Simulation summary

crystal, space group, system, functional, average volume per atom [Å^3/atom], experiment
K2PdF4, "C2/m, #12", -, rev-vdW-DF2, 17.4, -
La2O(CN2)2, "C2/c, #15", -, HSE, 13.9, volume = 13.86 Å³/atom (diffraction)
Ca3Mg4Sn4, "Immm, #71", -, r2SCAN+rVV10, 26.2, -
Na2Bi4O7, "C2/c, #15", -, r2SCAN+rVV10, 18.1, -
Cu2ZnSiSe4, "Pmn2_1, #31", -, HSE, 21.5, -
Co4Ir5, "Immm, #71", -, r²SCAN, 12.9, -
NdBiTe, "P4/nmm, #129", -, r²SCAN, 31.8, -
Mn3Fe8Si5, Pm-3m, -, r²SCAN, 10.6, -
Ti5Sn3O, "P6_3/mcm, #193", -, GGA-PBEsol, 16.2, -
La2I3Cl3, "Cm, #8", -, r²SCAN, 34.7, -
Rb2PdO2, "Immm, #71", -, r²SCAN, 17.9, -
Na2ZnSnO4, "P2/m, #10", -, r2SCAN+rVV10, 11.3, -
Cu3SbTe4, "I-42m, #121", -, r2SCAN+rVV10, 27.4, -
SrCa2Lu6O12, "P-6, #174", -, r²SCAN, 13.5, -
MgPt2Se6, C2/m, no spin, r²SCAN, 21.8, -
trirutile MgTa2O6, -, -, r2SCANh, 11.3, volume = 11.38 Å³/atom (diffraction)